First-principles data

Experiment gives SeCl4 (C2/c) a volume of 27.18 Å³/atom (diffraction). When β-selenium tetrachloride is calculated with LAK, the average volume per atom is 27.1 Å³ per atom.